Calculations on the monoclinic ScNb2O6 (001) surface (P21/c) (11.3 Å film) with MS-B86bl yield an ionization potential (IP) of 4.75 eV. With r2SCAN, we obtain for tetragonal CrFeNi14 (P4/mmm) a near-Fermi-level density of states (DOS, window half-width ≈ 0.4 eV) of 1.083 states/eV per atom, a spin polarisation near the Fermi level of -45.79 % and a maximum site-projected spin moment of 3.214 μB. With OFR2, we obtain for neutral Li in an interstitial position in trigonal Ge2Si (P-3m1) (24-atom cell, Ge-rich) (remark: doubtful: it includes the strain energy of another functional's geometry) a formation energy of 0.30 eV. Calculations on the tetragonal LaPd4Sn2 (101) surface (I4/mcm) (5.8 Å film) with r2SCAN yield a near-Fermi-level density of states (DOS, window half-width ≈ 0.2 eV) of 0.675 states/eV per atom. With SevenNet-l3i5 (machine-learned potential), we obtain for a neutral Cu-on-Si antisite (3-fold site) in Ca2LaCu4Si4 (Immm) (33-atom cell, from the pure elements) a formation energy of 1.33 eV. With HSE06, we obtain for a neutral vacancy on the S sublattice (next to 1 Au and 3 Cr) in cubic AuCr4GaS8 (F-43m) (28-atom cell) (remark: not the ground state; doubtful: the moment doesn't fit the electron count, so bands are partly filled on this k-mesh) a calculated widest DOS gap near the Fermi level E_F of 0.702 eV, a calculated HOMO-LUMO gap of 0.000 eV, a net spin magnetisation per cell of 25.5 μB and a maximum site-projected spin moment of 3.457 μB. Calculations on a neutral vacancy on the La sublattice (next to 4 Bi and 8 La) in tetragonal La6SnBi (P4/mmm) (32-atom cell, from the pure elements) with PBEsol yield a formation energy of 1.17 eV. In experiments on bulk MgF2 (P42/mnm), the band gap is 12.4 eV (reflectance). With mTASK, we obtain for the tetragonal magnesium difluoride (110) surface (16.4 Å film) (remark: doubtful: the result may have an error that comes from the set-up or the analysis) a calculated minimum direct energy gap of 9.254 eV. With r²SCAN+rVV10, we obtain for Ge2Te3 (R-3m) a calculated E_g of 0.00 eV. With HSE12s, we obtain for RuPdGa2 (Fm-3m) a near-Fermi-level density of states (DOS, window half-width ≈ 0.4 eV) of 0.337 states/eV per atom. With r2SCAN, we obtain for a Sb-on-Bi substitution in triclinic Pd3Bi2MnO8 (P-1) (1 in 4) an a of 5.633 angstrom, a lattice parameter b of 5.901 angstrom, a lattice parameter c of 6.524 angstrom, a mean distance between the dopant and its 7 nearest neighbours of 2.474 angstrom and an atomic volume change ΔΩ/Ω_0 of 0.203 %. With vdW-DF2, we obtain for a Hg-on-Ga substitution in tetragonal Ti3Pt2Ga (P4/mmm) (1 in 4) a near-Fermi-level density of states (DOS, window half-width ≈ 0.4 eV) of 1.017 states/eV per atom. Experimentally, Al2O3 (phase not stated) has an electron affinity of 1 eV. With optB88-vdW, we obtain for the (100) surface of Al2O3 (Cmc21) (19.4 Å film) an electron affinity χ of 6.87 eV. With r²SCAN+D3(BJ), we obtain for a sheet of LiO2Cl (P42/ncm) (2 layers) a m_e* of 0.89 m_0. Calculations on orthorhombic Zr5SnGe2 (Fmmm) with r2SCAN yield an a of 10.20 angstrom, a lattice parameter b of 10.20 angstrom and a lattice parameter c of 12.77 angstrom. Calculations on the trigonal Pt7Ag2 (0001) surface (P-31m) (20.7 Å film) with r2SCAN yield a mean nearest-neighbour (NN) spacing of 2.757 angstrom, a distance between the top and bottom atomic planes of the slab of 18.59 angstrom and a shortest interatomic distance d_min of 2.715 angstrom. With PBEsol, we obtain for a neutral Co-on-Ge antisite (next to 3 Co, 2 Ge and 6 Pd) in hexagonal PdCoGe (P-62m) (27-atom cell, from the pure elements) (remark: not the ground state) a formation energy of 1.31 eV. Calculations on the rhombohedral Sc4Au3In (11-20) surface (R-3m) (9.6 Å film) with SOGGA yield a near-Fermi-level density of states (DOS, window half-width ≈ 0.2 eV) of 0.748 states/eV per atom. Calculations on a neutral vacancy on the Ba sublattice (next to 3 Ge and 1 Si) in rhombohedral ordered Ba2Si0.5Ge0.5 (R-3m) (24-atom cell) with r2SCAN (remark: doubtful: the moment doesn't fit the electron count, so bands are partly filled on this k-mesh) yield a calculated widest DOS gap near the Fermi level E_F of 0.327 eV and a calculated HOMO-LUMO gap of 0.000 eV. With PBEsol, we obtain for the tetragonal NpPd2Ge2 (100) surface (I4/mmm) (8.2 Å film) (remark: doubtful: the result may have an error that comes from the set-up or the analysis) a maximum site-projected spin moment of 3.881 μB. With r2SCAN, we obtain for a Fe-on-vanadium substitution in triclinic Li3VOF5 (P1) (1 in 4) a net spin magnetisation per cell of 7 μB and a maximum site-projected spin moment of 3.050 μB. With PBEsol+DMFT, we obtain for the tetragonal Ta3W4Cr (110) surface (P4/mmm) (4.5 Å film) a largest persistent d-electron local moment in the paramagnet of 0.276 μB, a maximum instantaneous local moment of a d shell of 1.944 μB and a quasiparticle mass enhancement of 1.044. With vdW-DF3-opt2, we obtain for the tetragonal Sc2NiAl4Si2 (001) surface (I4/mmm) (9.3 Å film) a near-Fermi-level density of states (DOS, window half-width ≈ 0.2 eV) of 0.671 states/eV per atom. With PBEsol, we obtain for P substituting for S in WC-type HfS (P-6m2) (1 in 18) a substitution energy E_sub of 0.60 eV.